Simulation summary

NaAuSe2 in P21/c
functional: PBEsol
theoretical VBM–CBM gap: 0.91 eV

Nb5WSn2 in P-4m2
functional: BEEF-vdW
theoretical VBM–CBM gap: 0.00 eV

Hf3S4Se2 in P31m
functional: HSEsol
theoretical VBM–CBM gap: 1.53 eV

MgBe2P2 in P-3m1, (11-20) surface, 5.4 Å film
functional: HSE06
theoretical VBM–CBM gap: 1.12 eV

Zr2Ge in P-62m
functional: AM05
theoretical VBM–CBM gap: 0.00 eV

Ga3AlAs3Sb in R3m, (11-20) surface, 4.1 Å film
functional: HSEsol
theoretical VBM–CBM gap: 2.15 eV

CaMgBi in I4/mmm
functional: HSEsol
theoretical VBM–CBM gap: 0.00 eV

In3PAs2 in Imm2, (1 0 0)-oriented surface, 8.5 Å slab
functional: r2SCAN
theoretical VBM–CBM gap: 1.31 eV
expt.: bulk In3PAs2 (alloy, F-43m): band gap 0.7 eV (0 K, transmission edge and photoluminescence)

CsAgSe4 in P212121, (0 1 0)-oriented surface, 8.9 Å slab
functional: PBEsol
remark: doubtful: the cell's symmetry or starting geometry may have kept it from a lower structure
theoretical VBM–CBM gap: 0.42 eV
expt.: bulk CsAgSe4 (P212121): band gap 1.63 eV (optical diffuse reflectance)

CuAl2Se4 in I-42m
functional: r²SCAN+SOC
theoretical VBM–CBM gap: 0.00 eV

In5GaSe3S3 in Cm, isolated sheet, 1L
functional: HSE06+D3
theoretical VBM–CBM gap: 2.44 eV

La5P4As in Immm, (1 0 0)-oriented surface, 8.5 Å slab
functional: HISS+SOC
theoretical VBM–CBM gap: 0.78 eV

YO2 in C2/m, (010) surface, 5.6 Å film
functional: HSE06
theoretical VBM–CBM gap: 3.46 eV

Fe3As in Pm-3m, (1 1 1)-oriented surface, 6.2 Å slab
functional: MS-B86bl
theoretical VBM–CBM gap: 0.00 eV

MoCr2 in P63/mmc
functional: HSE06
theoretical VBM–CBM gap: 0.00 eV

Ca3SnSe4 in P4/mmm, (1 1 0)-oriented surface, 8.8 Å slab
functional: HSE03
theoretical VBM–CBM gap: 1.21 eV

Sc5Ru4In in P4/mmm, (1 0 1)-oriented surface, 9.4 Å slab
functional: HSE06
theoretical VBM–CBM gap: 0.00 eV

Hf3Mn2Ir in P4/mmm, (110) surface, 8.9 Å film
functional: LDA
theoretical VBM–CBM gap: 0.00 eV

LaNiCuSi2 in P4/nmm, (1 0 0)-oriented surface, 6.1 Å slab
functional: HSE06
theoretical VBM–CBM gap: 0.00 eV

TiPt8 in I4/mmm, (1 0 0)-oriented surface, 4.1 Å slab
functional: HSE06
theoretical VBM–CBM gap: 0.00 eV

ZrS2Br2 in P-1, isolated sheet, 4-layer-thick film
functional: r²SCAN+D3(BJ)-ATM
theoretical VBM–CBM gap: 1.69 eV

RhPd4Ni4, (100) slab, thickness: approx. 8 Å, indexing: ordered cell, substitution: Co for outermost Ni
functional: HSE06
theoretical VBM–CBM gap: 0.00 eV

CaCu2S2 in P-3m1
functional: HSE06
theoretical VBM–CBM gap: 2.38 eV

Li4CuNBr2 in Immm, (1 0 0)-oriented surface, 7.3 Å slab
functional: HSE06
theoretical VBM–CBM gap: 1.75 eV

Ta5Ru6Cu in Immm, (001) surface, 19.7 Å film
functional: HSE06
theoretical VBM–CBM gap: 0.00 eV

MgCdS2 in R3m, (11-20)-oriented surface, 8.1 Å slab
functional: PBEsol
theoretical VBM–CBM gap: 2.29 eV

Co2PtAl3, (110) slab, thickness: approx. 8 Å, indexing: ordered cell, substitution: Ga for outermost Al
functional: HSE06
theoretical VBM–CBM gap: 0.00 eV

RhTaO4 in P2/c
functional: HSE06
theoretical VBM–CBM gap: 2.31 eV

MgCd2Se3 in P-3m1
functional: PBEsol
remark: doubtful: the gap is so narrow that the bands may be crossed or inverted
theoretical VBM–CBM gap: 0.10 eV

In2PSb in Amm2, (1 1 0)-oriented surface, 3.6 Å slab
functional: r2SCAN
theoretical VBM–CBM gap: 0.00 eV

Ag6Al, (101) slab, thickness ≈ 9 Å, indexed as {771} in the underlying cubic cell
functional: HSE06
theoretical VBM–CBM gap: 0.00 eV

Os2PO5 in I41/amd
functional: HSE06
theoretical VBM–CBM gap: 0.00 eV